Computed values

When TiN (space group P63/mmc) (started as wurtzite) is calculated with SCAN, the volume is 11.1 Å³ per atom. Experimentally, TiN (Fm-3m) has a volume of 9.49 Å³/atom (diffraction).
When Bi2 Mg1 O6 Zr1 (space group #148) is calculated with DFT (LDA), the volume is 13.2 Å³ per atom.
When Ba2SnPbO6 (space group Fm-3m) is calculated with DFT-r2SCAN, the volume is 14.9 Å³ per atom.
We ran rMS-RPBEl on Hf1 P2 Y1 (space group #166) and found that its volume is 20.1 Å³ per atom.
We ran DFT-r2SCAN on zinc telluride (space group #181) (+1.2% isotropic strain within the (11-20) plane) and found that its volume is 26.3 Å³ per atom. In experiments on unstrained ZnTe (F-43m), the volume is 28.08 Å³/atom (diffraction).
When Al2 Hf1 Ru1 (space group #119) is calculated with PET-MAD-S 1.6 (machine-learned potential), the volume is 15.7 Å³ per atom.
We ran DFT-PBEsol on Ca3N2 (space group P-3m1) and found that its volume is 16.9 Å³ per atom.
We ran r2SCAN+D3(BJ) on γ-indium monoselenide (space group #160) (under 1.5 GPa) and found that its volume is 28.2 Å³ per atom.
We ran PET-MAD-S 1.6 (machine-learned potential) on B1 In1 N2 (space group #115) (-1.5% isotropic strain within the (110) plane) and found that its volume is 9.8 Å³ per atom.
We ran DFT-r2SCAN on Li1 Na1 Ra1 Se4 Sn1 (space group #82) and found that its volume is 29.5 Å³ per atom.
We ran MACE-MPA-0 (machine-learned potential) on MnMoCo2 (space group P4/mmm) and found that its volume is 11.8 Å³ per atom.
When Mg2 Pt1 Si1 Sr1 (space group #107) is calculated with optB88-vdW, the volume is 22.2 Å³ per atom.
We ran DFT-PBEsol on Pb3Ge2Se2Te3 (space group Imm2) and found that its volume is 28.7 Å³ per atom.
We ran DFT-PBEsol on β-cristobalite SiO2 (space group I-42d) (+3% biaxial strain in the (110) plane) and found that its volume is 16.0 Å³ per atom. In experiments on unstrained SiO2 (P3221), the volume is 12.56 Å³/atom (diffraction).
We ran DFT-r2SCAN on Ge1 Pt1 V1 (space group #11) and found that its volume is 14.5 Å³ per atom.
We ran optB86b-vdW on Ge6 Pb1 Si1 (space group #82) and found that its volume is 25.3 Å³ per atom.
When Ir2 La1 Ta2 (space group #139) is calculated with DFT-PBEsol, the volume is 20.8 Å³ per atom.
We ran DFT-PBEsol on Al2 B1 In1 N3 P1 (space group #38) and found that its volume is 12.2 Å³ per atom.
We ran DFT-PBEsol on Zn2STe (space group P-4m2) and found that its volume is 23.3 Å³ per atom.
When Bi1 In2 Sb1 Se4 (space group #10) (-0.8% isotropic strain within the (001) plane) is calculated with DFT-PBEsol, the volume is 26.5 Å³ per atom.
When Zn2GeSiAs4 (space group I-4) is calculated with PET-OMAD-S+D3(BJ) (machine-learned potential), the volume is 21.2 Å³ per atom.
We ran Stillinger-Weber (force field) on CdZn3Hg2S5Se (space group Cm) (+3.6% biaxial strain in the (001) plane) and found that its volume is 23.7 Å³ per atom.
We ran OFR2 on As2 Ti1 Zr1 (space group #166) and found that its volume is 18.5 Å³ per atom.
We ran DFT-PBEsol on Br2 Cs2 K2 O1 (space group #139) and found that its volume is 34.4 Å³ per atom.
We ran DFT-r2SCAN on Pd4SO3 (space group I-42m) and found that its volume is 13.9 Å³ per atom.
When Ti4SiO (space group P2/m) is calculated with DFT-HSE06, the volume is 14.0 Å³ per atom.
We ran DFT-r2SCAN on MgYZn2Al (space group I-4m2) and found that its volume is 19.5 Å³ per atom.
When Fe1 La2 O6 Ti1 (space group #14) is calculated with DFT-r2SCAN, the volume is 12.4 Å³ per atom.
When Ca2Pd3Si (space group R-3m) (-1% biaxial strain in the (11-20) plane) is calculated with optB88-vdW, the volume is 18.3 Å³ per atom.
When As2 Ba2 Sr1 (space group #164) (+1.5% isotropic strain within the (0001) plane) is calculated with DFT-r2SCAN, the volume is 37.2 Å³ per atom.
When Mo4 Ta1 W1 (space group #164) is calculated with DFT-r2SCAN, the volume is 16.0 Å³ per atom.
We ran r2SCAN+rVV10 on Ge1 Mn2 (space group #194) and found that its volume is 13.6 Å³ per atom.